Simulation summary

Q: What does hybrid DFT (HSE06) give for a neutral missing B atom in w-BN [P6₃mc] (48-atom supercell at +1.5% (0001) epitaxial strain)?
A: The theoretical maximum gap around the Fermi energy is 4.564 eV, the theoretical energy gap between occupied and unoccupied states is 1.999 eV, the net spin magnetization integrated over the cell is 3 μB and the largest atomic spin magnetic moment is 0.480 μB.
Measurements on undoped BN (hexagonal, P63/mmc) find a band gap of 5.97 eV (single crystal).

Task: estimate the PBE+D3(BJ) result for a neutral S-on-Te antisite (site 2 of 2) in Zn4SSeTe2 [P3m1] (32-atom cell, from the pure elements) (remark: doubtful: it includes the strain energy of another functional's geometry).
Answer: ΔE_f -0.69 eV

Task: estimate the PET-OMat-S (machine-learned potential) result for the (110) surface plane of ZB InP (thickness t = 12.5 Å).
Answer: surface energy per unit area 0.58 J m-2
In the lab, it shows a surface energy of 0.86 J/m² ((110) face, fracture surface energy).

Q: What does DFT (PBEsol) give for the (001) surface plane of Ta₄InTe₄Se₄ [F4̄3m] (thickness t = 11.2 Å) (remark: doubtful: it includes the strain energy of another functional's geometry)?
A: The surface energy per unit area is 0.33 J m-2.

Task: estimate the DFT (r2SCAN) result for the (001) surface plane of Ta₃Ge₅Si [C2] (thickness t = 6.8 Å).
Answer: work function Φ 4.41 eV

Q: What does PBE+D3(BJ) give for the (100) surface of Ga2S2Te [I41md] (7.2 Å film) (remark: doubtful: it includes the strain energy of another functional's geometry)?
A: The surface energy per unit area is 0.51 J m-2.

Q: What does DFT (PBE) give for HfZrGe₂O₈ [I4̄]?
A: The unit-cell edge length a is 4.905 Å and the unit cell dimension c is 10.66 Å.

Task: estimate the PET-MAD-S 1.6 (machine-learned potential) result for the Pt-Au-Sn compound PtAuSn₈ [C222] (remark: without LO-TO splitting).
Answer: ω_max(Γ) 138 cm^-1

Q: What does PET-OMat-S (machine-learned potential) give for MnCrFe₈B₄Si₂ [I4/m]?
A: The cell volume per atom is 9.8 Å3/atom.

Task: estimate the PBEsol+D3(BJ) result for potassium aluminum indium telluride (K₂AlInTe₄) [I4̄2m].
Answer: one-third of the trace of the high-frequency dielectric tensor 8.065 and zero-frequency electronic refractive index (directional average) 2.840

Q: What does DFT (PBE) give for substitutional P on the O site in indium copper oxide (InCu₃O₂) [R3̄m] (1 out of 8)?
A: The electronic density of states near the Fermi level (within about 0.4 eV) is 0.148 states/eV per atom.

Q: What does rSCAN give for NaCl-type ScP (remark: doubtful: it includes the strain energy of another functional's geometry)?
A: The E_f is -1.72 eV per atom.
In the lab, it shows a formation enthalpy of -343 kJ/mol (298 K, Knudsen effusion at 1767-2209 K).